DFT results

With DFT (PBEsol), we obtain for trigonal MgZn2O3 (space group No. 156) an enthalpy of formation of -1.9 eV per atom.

With DFT (PBE), we obtain for tetragonal TbFe8NiSi2 (space group No. 141) an enthalpy of formation of -0.3 eV per atom.

With rSCAN, we obtain for orthorhombic TaVN2 (space group No. 44) (remark: doubtful: it includes the strain energy of another functional's geometry) an enthalpy of formation of -1.4 eV per atom.

Calculations on orthorhombic Hf2TiMoSi4 (space group No. 47) with PW91 (remark: doubtful: it includes the strain energy of another functional's geometry) yield an enthalpy of formation of -0.3 eV per atom.

Calculations on tetragonal PbSn (space group No. 123) with r2SCAN+rVV10 yield an enthalpy of formation of 0.1 eV per atom.

With r2SCAN+SOC, we obtain for cubic thorium disilicide (ThSi2) (space group No. 225) an enthalpy of formation of 0.2 eV per atom. Measurements on ThSi2 (phase not stated) find a formation enthalpy of -41.6 kcal/mol (298 K).

Calculations on monoclinic TaNbW2 (space group No. 12) (C2/m configuration, 67% heteroatomic pairs) with DFT (PBEsol) yield an enthalpy of formation of -0.1 eV per atom.

Calculations on orthorhombic tantalum pentoxide (Ta2O5) (space group No. 65) with MACE-MPA-0+D3(BJ) (machine-learned potential) yield an enthalpy of formation of -3.0 eV per atom. As measured, Ta2O5 (phase not stated) has a formation enthalpy of -3.094 eV/atom (298 K).

With DFT (PBEsol), we obtain for monoclinic ScAl3O6 (space group No. 8) an enthalpy of formation of -3.2 eV per atom.

Calculations on cubic chromium disulfide (CrS2) (space group No. 227) with DFT (PBEsol) yield an enthalpy of formation of -0.6 eV per atom.

With DFT (PBEsol), we obtain for monoclinic Cd5Zn3Se8 (space group No. 8) (remark: doubtful: it includes the strain energy of another functional's geometry) an enthalpy of formation of -0.6 eV per atom.

With PET-OMat-S (machine-learned potential), we obtain for tetragonal Ga3Ge2 (space group No. 127) an enthalpy of formation of 0.2 eV per atom.

With MS2, we obtain for TaNbAsP (space group Cm) (remark: doubtful: it includes the strain energy of another functional's geometry) an enthalpy of formation of -0.8 eV per atom.

With DFT (r2SCAN), we obtain for rhombohedral Ti5CN4 (space group No. 166) (remark: doubtful: it includes the strain energy of another functional's geometry) an enthalpy of formation of -1.8 eV per atom.

Calculations on trigonal HfSnSe4 (space group No. 164) with PBE+D3(BJ) yield an enthalpy of formation of -0.8 eV per atom.

Calculations on orthorhombic Nd2Ni3SiGe4 (space group No. 72) with DFT (PBE) yield an enthalpy of formation of -0.7 eV per atom.

With PET-MAD-S 1.6 (machine-learned potential), we obtain for cubic Rb2AuGaBr6 (space group No. 225) an enthalpy of formation of -1.3 eV per atom.

With DFT (r2SCAN), we obtain for Ni2In3 (space group P-3m1) (remark: doubtful: it includes the strain energy of another functional's geometry) an enthalpy of formation of -0.2 eV per atom. Measurements on it find a formation enthalpy of -104 kJ/mol (at 298 K).

With DFT (PBEsol), we obtain for Hf3NbO8 (space group Pmm2) an enthalpy of formation of -3.2 eV per atom.

With DFT (LDA), we obtain for orthorhombic Mo3WTe8 (space group No. 44) (remark: doubtful: it includes the strain energy of another functional's geometry) an enthalpy of formation of -0.2 eV per atom.

With vdW-DF2, we obtain for Zn3Sb2O8 (space group C2/c) (remark: doubtful: it includes the strain energy of another functional's geometry) an enthalpy of formation of -1.3 eV per atom.

Calculations on hexagonal BeAu2SiC2 (space group No. 187) with rev-vdW-DF2 yield an enthalpy of formation of 0.7 eV per atom.

Calculations on tetragonal NbNi9Al2 (space group No. 123) with PET-OMat-S (machine-learned potential) yield an enthalpy of formation of -0.4 eV per atom.

With DFT (PBEsol), we obtain for CrFePtAu (space group Pmm2) an enthalpy of formation of 0.0 eV per atom.